Calculated properties

Calculations on Y₃Cu₄P₄O₂ in I4/mmm with DFT (r2SCAN) yield a mean atomic volume of 15.2 Å3/atom.
Calculations on Ca₆SbSe₄ in Cmcm with r2SCAN+rVV10 yield a mean atomic volume of 27.9 Å3/atom.
Calculations on SrRh₂Sn₂ in I4/mmm with DFT (r2SCAN) yield a mean atomic volume of 22.7 Å3/atom.
With DFT (r2SCAN), we obtain for Sc₂Ni₈P in Amm2 a mean atomic volume of 12.7 Å3/atom.
Calculations on PtAuTe₄ in C2/m with r2SCAN+rVV10 yield a mean atomic volume of 25.5 Å3/atom.
Calculations on Sc₂NiP in P2₁/m with DFT (r2SCAN) yield a mean atomic volume of 16.8 Å3/atom.
With r2SCAN+rVV10, we obtain for Pb₅SnCl₁₂ in C2/m a mean atomic volume of 29.9 Å3/atom.
Calculations on Y5MgAl3 in P63/mcm with DFT (r2SCAN) yield a mean atomic volume of 25.8 Å3/atom.
With r2SCAN+U+rVV10, we obtain for NH4CuPO4·H2O in Pmn21 a mean atomic volume of 8.3 Å3/atom. Experimentally, it has a volume of 8.38 Å³/atom (diffraction).
With DFT (r2SCAN), we obtain for AgCu(SeO₄)₂ in P1̄ a mean atomic volume of 13.3 Å3/atom.
With DFT (r2SCAN), we obtain for PuP₅ in P2₁/m a mean atomic volume of 19.5 Å3/atom.
Calculations on Bi₅Ga₂O₁₂ in C2/m with DFT (r2SCAN) yield a mean atomic volume of 13.5 Å3/atom.
With r2SCAN+rVV10, we obtain for Sr₅SiSb₂ in Pnma a mean atomic volume of 35.5 Å3/atom.
Calculations on Na₄LiCe₃O₈ in R3̄m with r2SCAN+U yield a mean atomic volume of 14.3 Å3/atom.
With DFT (r2SCAN), we obtain for BiMg₂O₄ in C2/m a mean atomic volume of 14.2 Å3/atom.
With r2SCAN+U, we obtain for Ca₃Mn₂Si₃O₁₂ in I4₁/a a mean atomic volume of 11.0 Å3/atom. In experiments on Ca3Mn2Si3O12 (Ia-3d), the volume is 10.99 Å³/atom (diffraction).